First-principles data

The (100) surface of YB2C (Pbam) (10.0 Å film) was studied in MS-B86bl, where its workfunction equals 2.8 eV.

Within HSE06, Li14MnCuO9 (P3) (remark: doubtful) is found to have a calculated band gap of 0.3 eV.

As_Ge (next to 2 Ir and 2 Ni) in La2Ni3IrGe4 (Cmm2) (1/12 substitution) was studied in HSE06, where its N(E) within ~0.4 eV of EF equals 0.440 states/eV per atom.

Within LDA, V_N^{0} (site 8 of 8) in Sc4InGa3N8 (P3m1) (48-atom supercell, referenced to the pure elements) (remark: doubtful: it includes the strain energy of another functional's geometry) is found to have an E_form of 3.9 eV.

Within HSE06, Ga_Al in HfTiAl4 (F-43m) (1/32 substitution) (remark: doubtful: it includes the strain energy of another functional's geometry) is found to have an energy of substitution of 0.0 eV.

The (100) surface of Hg2ZnO3 (Cmc21) (5.3 Å film) was studied in HSE06, where its calculated direct band gap equals 3.195 eV.

Pb2SeO4F2(001) surface (C2/c) (8.3 Å slab) was studied in HSE06, where its conduction band minimum below the vacuum level equals 1.9 eV.

SrBiFeTiO6 (R3) was studied in r2SCAN+rVV10 (remark: not the ground state), where its largest on-site spin moment equals 4.006 μ_B.

RhNi3Si2(010) surface (Pmc2_1) (6.9 Å slab) was studied in HISS, where its calculated band gap equals 0.0 eV.

Within HSE06, Cu2ZnSiO4 (C2/m) is found to have an effective mass of electrons of 0.52 m₀.

ZrZn3(0001) surface (P6_3/mmc) (6.5 Å slab) was studied in r2SCAN+SOC, where its workfunction equals 4.1 eV.

Al substituting for Cu in spinel GeCu2O4 (I41/amd) (1 in 8) was studied in PBEsol (remark: doubtful: it relaxed to a cell whose proportions differ from the given one's by over 8%), where its total spin moment ms of the cell equals 0.585 μ_B and its largest on-site spin moment equals 0.585 μ_B.

Mg2TeS (Cmmm) was studied in PBEsol (remark: doubtful: the cell and its end members may not have kept one structure), where its mixing enthalpy with respect to P42/mnm MgTe and P42/mnm MgS equals 20.73 meV/atom.

NaLiMnBr2Cl2 (Pm) was studied in HLE16 (remark: doubtful), where its direction-averaged hole mass mh (harmonic mean) equals 3.291 m₀.

Within WC, La4PdNi(101) surface (P4/mcc) (4.7 Å slab) is found to have a N(E) within ~0.2 eV of EF of 1.387 states/eV per atom.

Within PET-OMAD-S (machine-learned potential), Sr4PdAu7Sn2Ge6 (I-42m) is found to have a cell volume per atom of 22 A^3/atom.

Within LDA, PtNi7Ge8 (Cm) is found to have a N(E) within ~0.4 eV of EF of 0.335 states/eV per atom.

Within optB86b-vdW, Au_Pt (next to 12 Pt) in Pt7Cu (Fm-3m) (1/28 substitution) is found to have a N(E) within ~0.4 eV of EF of 1.165 states/eV per atom.

NbN (Pm-3m) was studied in r2SCAN, where its cell volume per atom equals 13 A^3/atom. In the lab, NbN (Fm-3m) shows a volume of 10.47 Å³/atom (diffraction).

Ba2CaCu2ZnO6(101) surface (P4/mmm) (11.0 Å slab) was studied in WC, where its γ_surf equals 0.8 J/m2.

Within MS0, the (100) surface of SrHF (P4/nmm) (14.3 Å film) is found to have an ionization potential (IP) of 4.2 eV.

Within r2SCAN+rVV10, the (110) surface of Sr4RhAg2 (C2/m) (8.8 Å film) (remark: doubtful: it includes the strain energy of another functional's geometry) is found to have a γ_surf of 0.7 J/m2.

S_O (next to 2 Ta) in Ca2Ta2O7 (Fd-3m) (1/28 substitution) was studied in HSE12, where its calculated largest eigenvalue gap in the neighborhood of the Fermi level equals 3.673 eV and its calculated energy gap between occupied and unoccupied states equals 3.673 eV.

EuRh2Ge2(100) surface (I4/mmm) (8.2 Å slab) was studied in PBEsol, where its magnetization M equals 1.4 Bohr magnetons per atom.